DFT results

According to DFT (PBEsol), Cd2HgF6 (P-3m1) (remark: without LO-TO splitting) has a highest phonon wavenumber at q = 0 (without LO–TO splitting) of 346 1/cm.
According to DFT (PBEsol), Zn3WN4 (Pmn21) (-3.6% biaxial strain in the (100) plane, other dimensions held) has a theoretical lowest direct bandgap of 2.860 eV.
When unstrained ZnS (8H, P63mc) is measured, a = 3.82, c = 24.96 Å. When unstrained ZnS (hexagonal, P63mc) is measured, the density is 4.09 g/cm³. At the DFT (PBEsol) level, 8H-ZnS (biaxial ε_∥ = -1%, (10-10) plane) shows a lattice constant c of 24.53 Å, a calculated density of 4.254 g/cm^3, a mean NN distance of 2.309 Å, a minimum first-shell distance around S of 2.308 Å, a longest S–neighbour distance in the first coordination sphere of 2.317 Å and an ε_zz (z normal to the (10-10) plane) of 0.887 %.
According to r2SCAN meta-GGA, YLuO3 (P3m1) has an atomic volume of 13 Å3/atom.
At the DFT (PBE) level, a free-standing 2D crystal of ordered W0.5Mo0.5S2 (under an in-plane biaxial strain of +1%) shows an EA of 4.3 eV.
According to SevenNet-0 (machine-learned potential), Zr3GeO8 (R-3m) has a bulk modulus K of 210 GPa.
According to DFT (PBE), rock-salt LiH ((111) plane strained biaxially by -3%, remaining dimensions unchanged) has an E_strain of 5.322 meV/atom and an average in-plane normal stress (+ tensile, − compressive) of -3.770 GPa.
According to HSE06@PBE, Al4MgZnO8 (F-43m) (biaxial ε_∥ = +1%, (111) plane) has a theoretical band gap of 5.9 eV.
At the PET-MAD-S 1.6 (machine-learned potential) level, Pt2Mo-type MoNi2 (Immm) ((001) plane strained biaxially by +2%, remaining dimensions unchanged) shows an E_strain of 15.09 meV/atom and an average in-plane normal stress (+ tensile, − compressive) of 9.556 GPa.
At the MS2 level, a free-standing 2D crystal of WTe2 (+4% in-plane uniaxial strain perpendicular to the shortest lattice vector) shows a work function of 4.5 eV.
According to DFT (PBE), V6Ni7Si16 (Fm-3m) has an atomic volume of 12 Å3/atom.
According to MACE-MPA-0 (machine-learned potential), Cd2Be2S3Te (P3m1) has a wavenumber of the lowest-lying optical phonon at the Brillouin zone centre (negative if imaginary) of 23.93 1/cm.
At the DFT (PBE) level, ScNbTe2 (P-3m1) shows an atomic volume of 23 Å3/atom.
In experiments on LiRh2Si2 (P4/mbm), a = 6.981, c = 2.746 Å (X-ray diffraction). At the r2SCAN meta-GGA level, LiRh2Si2 (P4/mbm) shows a cell length a of 6.989 Å, a lattice constant c of 2.738 Å, a calculated density of 6.679 g/cm^3 and a mean NN distance of 2.493 Å.
According to DFT (PBEsol), Mg3CdZn2O6 (Cm) (-3% uniaxial strain along [010]) (remark: doubtful: the differences between the cells may be largely numerical noise or rounding) has a hole effective mass (harmonic mean over directions) of 0.915 m0.
At the DFT-LDA level, a free-standing 2D crystal of BiSbTe3 (under an in-plane biaxial strain of +0.8%) shows an ionization energy of 5.4 eV.
According to DFT (PBE), WReO6 (P4/mmm) (at 7.5 GPa) has a (V − V_0)/V_0 of -2.929 %.
According to DFT (PBEsol), Pd5TlSe (P4/mmm) (on the lattice of Pd5CaSe) has a wavenumber of the lowest-lying optical phonon at the Brillouin zone centre (negative if imaginary) of 83.35 1/cm.
At the DFT (PBE) level, a free-standing 2D crystal of Ta2NiSe5 (under an in-plane biaxial strain of +1.5%) shows a theoretical band gap of 0.0 eV.
At the DFT (PBEsol) level, Si2CGe (P3m1) shows an atomic volume of 16 Å3/atom.
At the DFT (PBE) level, a free-standing 2D crystal of GaTe (under an in-plane biaxial strain of +1.6%) shows a wavenumber of the lowest-lying optical phonon at the Brillouin zone centre (negative if imaginary) of 43.18 1/cm.
According to DFT (PBEsol), PtCd2Zn (P4/mmm) has a wavenumber of the lowest-lying optical phonon at the Brillouin zone centre (negative if imaginary) of 95.65 1/cm.
At the mBJ level, SnSi3O8 (Immm) shows a hole effective mass (harmonic mean over directions) of 1.605 m0.
According to GFN1-xTB (tight binding), GeSi2N4 (P2_1/m) ((001) plane strained biaxially by +2%, remaining dimensions unchanged) has a conduction-band effective mass of 1.00 m0.
At the DFT (PBEsol) level, Pd2AuNiGe2 (P-6m2) shows an atomic volume of 15 Å3/atom.
According to EAM (force field), Fe5CoNi4 (C2/m) has an atomic volume of 11 Å3/atom.
According to DFT-LDA, LaYAl2O6 (P-3m1) has a hole effective mass (harmonic mean over directions) of 1.696 m0.
Experiment gives unstrained SrTiO3 (Pm-3m) a volume of 11.85 Å³/atom (diffraction). At the AM05 level, cubic SrTiO3 (-1% uniaxial deformation along [001]) shows an atomic volume of 12 Å3/atom.
At the revPBE level, NbZr2Mo3N6 (P3m1) (remark: doubtful) shows a magnetization M of 0.1 μ_B/atom.
Measurements on unstrained GaP (F-43m) find a hole mass of 0.5 m_e (298 K). According to PBEsol+D3, zinc-blende GaP (biaxial ε_∥ = +2.4%, (001) plane) has a hole effective mass (harmonic mean over directions) of 0.169 m0.
According to PET-OMat-S (machine-learned potential), CoRu3Si8 (R-3m) has an atomic volume of 15 Å3/atom.
At the DFT (PBE) level, PbPtCo2O4 (P2/m) shows a mean density of states in a window of roughly ±0.2 eV centred on E_F of 0.315 states/eV per atom.